Computed values

KSnAs (space group P63mc) / DFT-HSE06 / calculated minimum direct band gap 0.85 eV / calculated band gap with SOC 0.79 eV; vs measured: optical gap 0.65 eV (from a Tauc plot for an indirect gap, at an unstated temperature, by diffuse reflectance)
6H-AlN(112̄1) slab (space group P6₃mc) / DFT-r2SCAN (remark: may be polar) / specific surface energy 2.99 J/m2
La₁₂PdBi₆Se₅ (space group C2/m) / r2SCAN+rVV10 / shear modulus G 31 GPa / modulus of elasticity 78 GPa
La₄RhTe₃ (space group Pm3̄m) / r2SCAN+rVV10 / net magnetic moment μ 0.00 Bohr magnetons per atom